DFT results

| compound | symmetry | case | theory | remark | result | lab value |
|---|---|---|---|---|---|---|
| Co2 Fe5 Ni1 Pd2 | P4/mmm | Mn at the Fe position (MnFe) (next to 4 Co, 4 Fe and 4 Pd), 20% Mn doping | DFT-HSE06 | doubtful: it relaxed to a cell whose proportions differ from the given one's by over 8% | density of states N(E) averaged over approximately E_F ± 0.4 eV 0.263 states/eV per atom; near-E_F spin polarization -10.06 %; net spin magnetisation per cell 22.89 Bohr magnetons; maximum local spin moment 4.170 Bohr magnetons | - |
| C1 Ge3 | Imm2 | - | DFT-r2SCAN | - | ΔE_f 0.66 eV per atom | - |
| Al3 N1 Zr5 | P6_3/mcm | C at the N position (CN), substitution level 1/4 | DFT-HSE06 | - | density of states N(E) averaged over approximately E_F ± 0.4 eV 0.512 states/eV per atom | - |
| Ga6 Ni4 Y1 | P-6m2 | neutral Ni antisite on the Ga site (NiGa) (12-fold site), 33-site supercell | MS-PBEl | - | density of states N(E) averaged over approximately E_F ± 0.4 eV 0.427 states/eV per atom | - |
| Al3 Ga2 N3 P2 | R3m | In at the Al position (InAl) (next to 1 N), substitution level 1/12 | DFT-r2SCAN | - | density of states N(E) averaged over approximately E_F ± 0.4 eV 0.069 states/eV per atom | - |
| Fe2 Pt3 W1 | P4/mmm | - | DFT-r2SCAN | - | magnetic moment per atom 1.19 μ_B/atom | - |
| Hf1 Mo1 N2 | Pnma | (100) slab, t_film = 13.6 Å | DFT-PBEsol | - | density of states N(E) averaged over approximately E_F ± 0.2 eV 0.360 states/eV per atom | - |
| Al1 Ga4 Pd1 | I4/mcm | neutral Ga antisite on the Pd site (GaPd), 24-atom cell, chemical potentials of the pure elements | DFT-HSE06 | doubtful: it includes the strain energy of another functional's geometry | energy of formation 3.06 eV | - |
| Pd4 Zr3 | R-3 | - | r²SCAN+rVV10 | - | density of states N(E) averaged over approximately E_F ± 0.4 eV 0.701 states/eV per atom | - |
| orthorhombic CuGeO3 | - | C at the Ge position (CGe), substitution level 1/6 | ωB97X | not the ground state | calculated largest energy gap near the Fermi level 8.498 eV; calculated HOMO-LUMO gap 8.498 eV; net spin magnetisation per cell 6 Bohr magnetons; maximum local spin moment 0.752 Bohr magnetons | undoped CuGeO3 (Pmma): optical gap = 3.5 eV (roughly, at an unstated temperature, from the absorption edge) |
| Ge1 Pt1 Si2 Zr2 | - | (100)-oriented film, ~8 Å thick, indexed on the ordered crystal's axes, outermost Ge replaced by Ti | DFT-PBEsol | - | work function 4.05 eV | - |
| Cl2 Cs1 F2 K1 | I4mm | neutral Cl vacancy (VCl) (5-fold site), 30-site supercell | r²SCAN+D4 | - | net spin magnetisation per cell 1 Bohr magnetons; maximum local spin moment 0.521 Bohr magnetons | - |
| Co2 Sn1 Zr2 | - | (100)-oriented film, ~11 Å thick, indexed on the ordered crystal's axes, outermost Co replaced by Fe | DFT-r2SCAN | doubtful | work function 3.55 eV | - |
| Al1 Cu5 Ni2 Pt2 | C2 | (100) slab, t_film = 4.2 Å | DFT-HSE06 | - | density of states N(E) averaged over approximately E_F ± 0.2 eV 0.304 states/eV per atom | - |
| Au4 Rh1 Sc5 | P4/mmm | - | DFT-r2SCAN | - | volume 18.8 Å3/atom | - |
| Ga3Al3P5As | P2 | - | DFT-r2SCAN | - | calculated largest energy gap near the Fermi level 1.793 eV; calculated HOMO-LUMO gap 1.793 eV | - |